Computed values

With WC, we obtain for InAlPAs (space group Pmm2) a mean atomic volume of 24.0 A^3/atom. As measured, ZnIn2Se4 (I-4) has a volume of 26.60 Å³/atom (diffraction). Calculations on cubic ZnIn2Se4 (space group Fd-3m) with r2SCAN yield a mean atomic volume of 24.9 A^3/atom. Calculations on hexagonal Co6ZrSiGe5 (space group P6mm) (pressure: 2.5 GPa) with PBE yield a mean atomic volume of 12.9 A^3/atom. In experiments on HfO2 (P21/c), the volume is 11.53 Å³/atom (diffraction). Calculations on HfO2 (space group P42/nmc) with PET-OMAD-S+D3(BJ) (machine-learned potential) yield a mean atomic volume of 10.7 A^3/atom. Calculations on orthorhombic DyNi8Ge5 (space group Pmmn) with PBE yield a mean atomic volume of 13.9 A^3/atom. Calculations on monoclinic In3Ga2AlAs6 (space group C2) with PBEsol yield a mean atomic volume of 25.3 A^3/atom. When LaRbO2 (R-3m) at ambient pressure is measured, the volume is 19.82 Å³/atom (diffraction). With revPBE+D3(BJ), we obtain for LaRbO2 (space group R-3m) (at 10 GPa) a mean atomic volume of 20.3 A^3/atom. With SevenNet-0 (machine-learned potential), we obtain for monoclinic GaAlP2 (space group Cm) (-2.25% [010] uniaxial strain) a mean atomic volume of 20.7 A^3/atom. With PBE, we obtain for trigonal CdHgZnTe3 (space group P3m1) a mean atomic volume of 34.2 A^3/atom. Experimentally, PbWO4 (I41/a) at ambient pressure has a volume of 14.99 Å³/atom (290 K, diffraction). With PBE, we obtain for scheelite-type PbWO4 (space group I41/a) (at 6 GPa) a mean atomic volume of 14.5 A^3/atom. Calculations on orthorhombic NbTa3Si4 (space group Pmmm) (pressure: 20 GPa) with PBEsol yield a mean atomic volume of 14.1 A^3/atom. Calculations on orthorhombic SnSi3CGe3 (space group Amm2) (-2% [010] uniaxial strain) with PBEsol yield a mean atomic volume of 18.3 A^3/atom. Calculations on orthorhombic WSi2O6 (space group C222) with PBEsol yield a mean atomic volume of 15.3 A^3/atom. With LDA, we obtain for cubic PbCNi3 (space group Pm-3m) a mean atomic volume of 11.4 A^3/atom. Calculations on trigonal LiFeS2 (space group P-3m1) with LDA yield a mean atomic volume of 13.4 A^3/atom. With vdW-DF-cx, we obtain for trigonal BiSbTe (space group P3m1) a mean atomic volume of 33.5 A^3/atom.